Simulation summary

When N_O in amorphous In-Ga-Zn-O (In:Ga:Zn = 1:1:4) (O site, originally CN = 4 with r(O–Zn) = 1.94, 1.99, 2.01, 2.02 Å) is calculated with HSE06 (relaxed in HSE06) (remark: a learned potential made the glass; not checked against measurements, and a related check on crystals missed; one site in one model; may include the glass's own relaxation; includes a lasting rearrangement of the glass), the correlation energy U including structural relaxation is 0.02 eV.
We ran HSE06 on wurtzite Al0.67Sc0.33N with 8.33% Zn on the cation sublattice and 8.33% O on the anion sublattice (fully relaxed, single Al28Sc16Zn4N44O4 SQS, single domain) (remark: not checked against measurements) and found that its e33 is 2.98 C/m², its e31 is -0.76 C/m², its e15 is -0.21 C/m² and its effective thin-film piezoelectric coefficient e31,f is -2.86 C/m².
When the gas-phase DEA reaction TiCl2(NH3) + e⁻ → TiCl(NH3)⁻ + Cl is calculated with CCSD(T)//ωB97X-D3(BJ) (remark: not checked against measurements), the thermodynamic threshold energy at 0 K is 4.55 eV.
When one Ir atom on free-standing pristine monolayer 1T-PtSe2 is calculated with rev-vdW-DF2 on r2SCAN+rVV10 geometries (remark: not checked against measurements; may not be converged; a trap on the path costs more to leave), the out-of-plane migration barrier through the layer from the landing site is 0.79 eV.
When polar orthorhombic (Pca21) Hf0.5Zr0.5O2 with Sc on 6.25% of the cation sites and W on 3.12% of the cation sites (zero pressure, one Zr15Hf14Sc2WO64 SQS) is calculated with r2SCAN+rVV10 (remark: not checked against measurements), the calculated E_gap (counting any defect levels) is 2.93 eV.
We ran RPBE on r2SCAN geometries on the recoil ejection of F from the surface of F-substituted Si(100)-(2×1):OH,H (0.8 F/nm² replacing OH, originally one OH and one H per dimer with every OH on the same side of the row) (T = 0 K, cell area A = 1.18 nm², outward recoil ⊥ surface, F bound to 1 surface Si, height −0.59 Å relative to the topmost atom) (remark: the same calculation in r2SCAN missed its lab check on differences between elements' cohesive energies) and found that its energy required to fully detach neutral F without re-optimisation of any atomic positions is 5.62 eV.
When the reaction Ru(C6H6)(chd)* → Ru(cyclo[CCHCHCHCHCH])(chd)* + H* on Ru(0001) precovered with 2.5 CN per nm² (1.59 nm² cell, chd: 1,3-cyclohexadiene) is calculated with harmonic transition-state theory on r2SCAN+rVV10//rev-vdW-DF2 (remark: the same calculation in rev-vdW-DF2 missed its lab check on clean surfaces' barriers; any barrier to entering the layer is left out), the log10 of the reactive sticking probability at 300 °C, assuming no blocking by the layer is 0.0.
In the lab, La3Sn7 (Cmmm) shows a = 4.592, b = 26.19, c = 4.681 Å (293 K, diffraction, on the paper's own axes). We ran r2SCAN on La3Sn7 [Cmmm] (axes a < c < b) and found that its a-axis lattice constant is 4.584 Å, its cell parameter along the b axis is 26.851 Å and its unit-cell parameter c is 4.692 Å.
We ran ωB97M-V/C-PCM//B3LYP-D4 on the breaking of the Si–N linkage by the HF2⁻ ion in water for hydrogen-rich nitride or polysilazane modeled as the SiH2(NH2)-NHSiH3 cluster (extra explicit waters: 3, etchant: 1 M, mechanism: associative) (remark: this method missed its lab check; probably overstates the barrier, as another protonated group would leave first; ωB97M-V's Si-N barriers are far below those from measured etch rates) and found that its Gibbs free energy barrier at 25 °C (largest rise from the reactants or any preceding minimum) is 51.1 kJ mol⁻¹ and its per-bond log10 TST rate (rate in s⁻¹) for 1 M etchant at T = 25 °C is 3.8.
When La dopant on the Zr site at the 180° (100) domain wall in orthorhombic Pca2_1 ZrO2 (no sign change of the tetragonal X_2⁻ mode, polar layers in register, net charge -1, defect at fractional position (0, 0, 0) of the nonpolar parent, wall area 51 Å² per defect) is calculated with HSE06 on r2SCAN+rVV10 geometries (remark: not checked against measurements; uncorrected for its images' field, which can attract the wall), the unsigned energy difference of the defect between the two domains is 0.006 eV.
We ran ωB97M(2) with measured sublimation enthalpies and rev-vdW-DF2's formation energy of the solid on the reaction Ni(tmeda)Cl2(g) + 2 SiH3N(CH3)2(g) → NiSi(s) + tmeda(g) + 2 CH3NCH2(g) + SiCl2(g) + 4 H2(g) (tmeda: tetramethylethylenediamine) (remark: the same calculation in ωB97M-V missed its lab check) and found that its enthalpy change of the reaction at 298 K is 3.05 eV.
We ran r2SCAN+rVV10 on the etch step (*N)2(*NH)Si(NH2) + HF(g) + HF(g) → (*N)2SiF(NH2)···*NH2 + HF(g) (HF adding across the Si-N back bond (to *NH), with a second HF as the proton's relay) on β-Si3N4(0001) terminated with 6.0 NH2/nm² and 6.0 NH/nm² (1.50 nm² slab cell) (remark: the saddle covers only part of the step) and found that its Si-F separation at the saddle point (bond formed in the reaction) is 3.78 Å, its F-H separation at the saddle point (bond formed in the reaction) is 1.49 Å, its N-H separation at the saddle point (bond formed in the reaction) is 1.40 Å, its F-H interatomic distance at the saddle point, shorter of two bonds the reaction breaks is 0.96 Å, its r‡(F-H), longer of two cleaved bonds is 1.09 Å and its lower bound on the imaginary frequency of the transition state is 162 cm^-1.
We ran r2SCAN on an O atom (bonded to 4 In; 2.59 Å from the defect) at an O vacancy (charge +2; the missing O was bonded to 4 In; nearest metals In at 2.3 Å, In at 2.3 Å, In at 2.3 Å, In at 2.5 Å and In at 3.3 Å) in amorphous InZnO_x (In/Zn = 1/1) (remark: not checked against measurements; a learned potential made the glass; the structure isn't a minimum in HSE06; includes a lasting rearrangement of the glass; without the cell's charged background, about 0.2 eV higher per unit of positive charge; with the core hole its sign may differ) and found that its initial-state O 1s core-level binding energy shift relative to the O average in the defect-free film is 0.10 eV and its change in the atom's initial-state O 1s binding energy on introducing the defect is 0.35 eV.
When an extra Li atom in amorphous InGaZnO4 (charge +1, mean over cells) is calculated with r2SCAN+rVV10 on r2SCAN geometries (remark: not checked against measurements; a learned potential made the glass), the barrier to diffuse 10 Å from its lowest-energy site is 1.53 eV.
We ran HSE06 on Mg/Si co-substituted wurtzite AlN with cation-site fractions of 4.17% Mg and 4.17% Si (fully relaxed, single Al44Mg2Si2N48 SQS, single domain) (remark: not checked against measurements) and found that its e33 is 1.52 C/m², its e31 is -0.60 C/m², its e15 is -0.32 C/m² and its effective thin-film piezoelectric coefficient e31,f is -1.04 C/m².
When tricarbonyl(2,3-dimethylbutadiene)ruthenium adsorbed on OH-covered wurtzite CoO(0001) (5.7 bridging OH/nm²) as a model for the native oxide on Co (in-plane cell area 1.40 nm²) is calculated with transition-state theory on optB88-vdW//r2SCAN+rVV10 (remark: not checked against measurements; this method nearly closes the oxide's gap), the Arrhenius activation energy for molecular desorption (250 °C) is 0.65 eV, the log10 of the molecular desorption rate constant in s⁻¹ at 150 °C is 10.0, the log10 of the molecular desorption rate constant in s⁻¹ at 250 °C is 11.5 and the log10 of the molecular desorption rate constant in s⁻¹ at 350 °C is 12.5.